First-principles data

hybrid DFT (HSE06) predicts that ordered Mg<sub>0.25</sub>Cd<sub>0.75</sub>O (space group P-43m) has a cell volume per atom of 15.1 Å3/atom.
AM05 predicts that AuZnGe (space group F-43m) has a cell volume per atom of 18.5 Å3/atom.
In experiments on NiSi (Pnma), the volume is 12.09 Å³/atom (diffraction). DFT (LDA) gives nickel monosilicide (NiSi) (space group Pmmn) a cell volume per atom of 11.0 Å3/atom.
Measurements on unstrained W (Pm-3n) find a volume of 16.42 Å³/atom (diffraction). EAM (force field) gives W (space group Pm-3n) (-0.5% uniaxial strain along [110]) a cell volume per atom of 15.2 Å3/atom.
DFT (r2SCAN) predicts that Ti<sub>4</sub>ZnCoN<sub>2</sub> (space group Amm2) has a cell volume per atom of 12.0 Å3/atom.
r2SCAN+D3(BJ)-ATM predicts that Ca<sub>2</sub>MgN<sub>2</sub> (space group C2/m) has a cell volume per atom of 17.1 Å3/atom.
PET-OMat-S (machine-learned potential) predicts that LaNiB<sub>2</sub> (space group Amm2) has a cell volume per atom of 15.4 Å3/atom.
DFT (LDA) predicts that ZnAt<sub>2</sub> (space group P4<sub>2</sub>/nmc) has a cell volume per atom of 37.1 Å3/atom.
DFT-PBEsol predicts that InGa<sub>5</sub>N<sub>6</sub> (space group P3m1) has a cell volume per atom of 12.0 Å3/atom.
Experimentally, TiCo2 (Fd-3m) has a volume of 12.55 Å³/atom (diffraction). DFT-PBEsol predicts that C15 TiCo<sub>2</sub> has a cell volume per atom of 11.7 Å3/atom.
rVV10 gives TaMoCSe<sub>2</sub> (space group P3m1) a cell volume per atom of 17.3 Å3/atom.
Experimentally, Ba2Cd (I4/mmm) has a volume of 46.23 Å³/atom (diffraction). HISS gives Ba<sub>2</sub>Cd (space group C2/m) a cell volume per atom of 48.4 Å3/atom.
DFT (r2SCAN) gives NiAu<sub>3</sub>In<sub>2</sub> (space group P-3m1) a cell volume per atom of 17.6 Å3/atom.
When ScSe (Fm-3m) is measured, the volume is 20.09 Å³/atom (diffraction). TPSS predicts that rock-salt ScSe (space group Fm-3m) has a cell volume per atom of 20.4 Å3/atom.
DFT (r2SCAN) predicts that VNbMoP<sub>3</sub> (space group R3) has a cell volume per atom of 14.6 Å3/atom.
When unstrained BaCO3 (Pnma) is measured, the volume is 15.23 Å³/atom (diffraction). hybrid DFT (HSE06) gives barium carbonate (BaCO<sub>3</sub>) (space group R3m) (-0.5% equibiaxial strain in (0001)) a cell volume per atom of 15.2 Å3/atom.
In the lab, unstrained SiS2 (Ibam) shows a volume of 24.65 Å³/atom (diffraction). optB88-vdW predicts that orthorhombic silicon disulfide (under uniaxial strain of -2.25% in the [010] direction) has a cell volume per atom of 24.3 Å3/atom.
DFT-PBEsol gives In<sub>3</sub>Ga<sub>2</sub>P<sub>4</sub>Sb (space group R3m) (+0.8% equibiaxial strain in (0001)) a cell volume per atom of 25.2 Å3/atom.
DFT (LDA) predicts that Ag<sub>2</sub>CdSiS<sub>4</sub> (space group I-42m) has a cell volume per atom of 21.1 Å3/atom.
DFT-PBEsol predicts that La2YHf (space group Pmmm) has a cell volume per atom of 29.3 Å3/atom.
DFT-PBEsol gives KIn<sub>2</sub>TaSe<sub>4</sub> (space group I-42m) a cell volume per atom of 29.3 Å3/atom.
DFT-PBEsol gives AlBNP (space group Pmm2) (under uniaxial strain of -2.4% in the [001] direction) a cell volume per atom of 11.0 Å3/atom.
r2SCAN+D3(BJ) gives AgCu<sub>5</sub> (space group P4/mmm) (at p = 20 GPa) a cell volume per atom of 11.1 Å3/atom.
DFT (r2SCAN) predicts that Ta<sub>6</sub>O (space group C2/m) (-2.4% equibiaxial strain in (001)) has a cell volume per atom of 15.9 Å3/atom.
DFT (r2SCAN) gives Ca<sub>3</sub>VO<sub>4</sub> (space group Cmmm) (remark: not the ground state) a cell volume per atom of 12.7 Å3/atom.
Experimentally, unstrained PbO2 (P42/mnm) has a volume of 13.88 Å³/atom (diffraction). DFT-PBEsol gives rutile lead(IV) oxide (-1.2% equibiaxial strain in (100)) a cell volume per atom of 14.1 Å3/atom.
DFT (r2SCAN) predicts that TiPtSi (space group F-43m) (+0.5% equibiaxial strain in (001)) has a cell volume per atom of 16.9 Å3/atom.
In experiments on unstrained Nb3Si (Pm-3m), the volume is 18.79 Å³/atom (diffraction). PET-MAD-S 1.6 (machine-learned potential) predicts that A15 Nb<sub>3</sub>Si (space group Pm-3n) (under uniaxial strain of +1% in the [110] direction) has a cell volume per atom of 16.8 Å3/atom.
Measurements on OsO2 (P42/mnm) find a volume of 10.75 Å³/atom (diffraction). r2SCAN+SOC predicts that OsO2 (space group P42/mnm) has a cell volume per atom of 10.7 Å3/atom.
DFT-PBEsol predicts that Ag<sub>2</sub>InBS<sub>4</sub> (space group I-4) (+1% equibiaxial strain in (001)) has a cell volume per atom of 19.7 Å3/atom.
PET-MAD-S 1.6 (machine-learned potential) predicts that CdIn2SnAs4 (space group I-42m) has a cell volume per atom of 28.4 Å3/atom.
DFT (r2SCAN) gives Li<sub>4</sub>SO<sub>3</sub>H<sub>4</sub> (space group Pm) a cell volume per atom of 9.5 Å3/atom.